{"formula": "TiAg₃Se₄", "sg": "P4̄3m, no. 215", "xc": "DFT-r2SCAN", "near-Fermi-level density of states (DOS, window half-width ≈ 0.2 eV) [states/eV per atom]": 0.667}
{"formula": "KMgPCl₆", "sg": "P312, no. 149", "case": "under biaxial strain of +3.6% in the (101̄0) plane", "xc": "DFT-PBEsol", "static ε_r": 20}
{"formula": "InGaSn₂", "sg": "P4/mmm, no. 123", "xc": "DFT-r2SCAN", "enthalpy of formation [eV atom⁻¹]": 0.2}
{"formula": "NaLiZrF6", "sg": "P312", "xc": "DFT-PBEsol", "enthalpy of formation [eV atom⁻¹]": -3.4}
{"formula": "Ti3SSe3Te2", "sg": "P3m1", "xc": "DFT-r2SCAN", "remark": "doubtful: it includes the strain energy of another functional's geometry", "enthalpy of formation [eV atom⁻¹]": -1.2}
{"formula": "MoPt2-type VPt₂", "sg": "Immm, no. 71", "case": "under biaxial strain of -1.5% in the (010) plane", "xc": "MEAM (force field)", "lowest q = 0 optical phonon frequency ν_opt (minus sign if imaginary) [cm-1]": 112.2}
{"formula": "TiCoAl", "sg": "I4mm, no. 107", "xc": "MACE-MPA-0 (machine-learned potential)", "polycrystalline shear modulus in the Voigt-Reuss-Hill approximation [GPa]": 52.76, "Young's modulus E in the Hill approximation [GPa]": 140.1, "C11 [GPa]": 212.5, "C12 [GPa]": 102.9, "C13 [GPa]": 111.6, "C33 [GPa]": 153.7}
{"formula": "orthorhombic BaTiO₃", "case": "[010], [001] shear strain component = +4.5%", "xc": "DFT-PBEsol", "remark": "without LO-TO splitting", "ω_max(Γ) [cm-1]": 536, "lab value": "unstrained BaTiO3 (Amm2): highest zone-centre phonon = 532 cm⁻¹ (Raman scattering)"}
{"formula": "Hf₂Mo", "sg": "I4/mmm, no. 139", "xc": "DFT-r2SCAN", "enthalpy of formation [eV atom⁻¹]": 0.0}
{"formula": "TaB₂", "sg": "I4₁/amd, no. 141", "xc": "DFT-r2SCAN", "bulk resistivity at room temperature [μΩ-cm]": 9, "lab value": "TaB2 (P6/mmm): resistivity = 14 μΩ cm (295 K, handbook value)"}
{"formula": "HfTaC₂", "sg": "P4/mmm, no. 123", "xc": "DFT-PBEsol", "enthalpy of formation [eV atom⁻¹]": -0.9}
{"formula": "Pt₂NiGe", "sg": "Fmmm, no. 69", "xc": "DFT-PBEsol", "remark": "doubtful", "bulk resistivity at room temperature [μΩ-cm]": 42}
{"formula": "Y₈Si₅C", "sg": "I4̄, no. 82", "xc": "DFT-r2SCAN", "near-Fermi-level density of states (DOS, window half-width ≈ 0.4 eV) [states/eV per atom]": 0.342}
{"formula": "In₃AlAs₄", "sg": "P3m1, no. 156", "case": "under biaxial strain of +0.75% in the (0001) plane", "xc": "PET-OMAD-S (machine-learned potential)", "remark": "without LO-TO splitting", "ω_max(Γ) [cm-1]": 337}
{"formula": "MgSeO", "sg": "P213", "xc": "DFT (LDA)", "remark": "doubtful: it includes the strain energy of another functional's geometry", "enthalpy of formation [eV atom⁻¹]": -1.5}
{"formula": "Cd3ZnSe4", "sg": "P-43m", "xc": "DFT-HSE06", "theoretical bandgap [eV]": 1.7}